Simulation summary

Ba₂GeP₂N₆ (C222₁, orthorhombic) was studied in r²SCAN+rVV10, where its V/N equals 13.8 Å³ per atom.
Within r²SCAN+U, TiW₃O₈ (Pm, monoclinic) is found to have a V/N of 10.9 Å³ per atom.
Within r²SCAN+rVV10, LiBTe₂ (I-42d, tetragonal) is found to have a V/N of 23.2 Å³ per atom.
Cs₄Mg₇Ge₆Sb₁₀ (R3c, rhombohedral) was studied in r²SCAN+rVV10, where its V/N equals 31.4 Å³ per atom.
Within HSE06 hybrid DFT, HgAl₂SiP₄ (I-42m, tetragonal) is found to have a V/N of 20.7 Å³ per atom.
Li₅MgHf₁₈N₂₄ (P-3m1, trigonal) was studied in r2SCAN meta-GGA, where its V/N equals 11.1 Å³ per atom.
MgSb₂Se₂S₂ (Pnma, orthorhombic) was studied in r2SCAN meta-GGA, where its V/N equals 25.6 Å³ per atom.
Within r²SCAN+rVV10, GeTe (P6₃mc, hexagonal) (spin-unpolarized) is found to have a V/N of 29.2 Å³ per atom. As measured, GeTe (Fm-3m) has a volume of 27.27 Å³/atom (diffraction).
Within r²SCAN+rVV10, TiTeSe₂O₈ (Aem2, orthorhombic) is found to have a V/N of 12.2 Å³ per atom.
Within r2SCAN meta-GGA, VCrAlGe (F-43m, cubic) is found to have a V/N of 14.7 Å³ per atom.
Within r²SCAN+U, LaTiRuO₆ (P6₃22, hexagonal) is found to have a V/N of 13.3 Å³ per atom.
Nb4VO5 (P4mm) was studied in r²SCAN+U, where its V/N equals 12.2 Å³ per atom.